Computed values

trigonal In3Al5N7P (No. 156) / PET-OMAD-S (machine-learned potential) / volume: 13 Å³/atom
CuCNSe (P63mc) / LDA / volume: 18 Å³/atom
tetragonal VNbTiRu3 (No. 99) / PBEsol / volume: 14 Å³/atom
monoclinic Pb6S5Se (No. 12), [100] axis strained uniaxially by -0.8% / PBEsol / volume: 26 Å³/atom
rhombohedral In2Ga3Al2P7 (No. 160), [1-100] axis strained uniaxially by -1.5% / MACE-MPA-0 (machine-learned potential) / volume: 22 Å³/atom
orthorhombic In5B2P5As2 (No. 44) / r2SCAN / volume: 22 Å³/atom
4H-gallium monoselenide / rev-vdW-DF2 / volume: 25 Å³/atom; vs measured: volume = 24.41 Å³/atom (diffraction)
hexagonal MoFe3 (No. 194) / r2SCAN (remark: doubtful: it relaxed to a cell whose proportions differ from the given one's by over 8%) / volume: 12 Å³/atom